Simulation summary

GW (G₀W₀@PBE) predicts that CsPbI₂Br in Pmmm (starting symmetry: Pmmm) has a calculated energy band gap of 3.0 eV.
HSE06@PBE gives Ga₃AlO₆ in Cm (under uniaxial strain of -2% in the [010] direction) a calculated energy band gap of 4.6 eV. Experimentally, Al0.5Ga1.5O3 (alloy, monoclinic beta, C2/m) has a band gap of 5.15 eV (film, XPS energy loss onset).
WC gives CaCd₂ in Imma a calculated energy band gap of 0.0 eV.
GW (G₀W₀@LDA) gives 2H-AlP (sheared by +3.38% between the [11-20] and [0001] axes) a calculated energy band gap of 2.7 eV. When unstrained AlP (zincblende, F-43m) is measured, the band gap is 2.45 eV (298 K, indirect).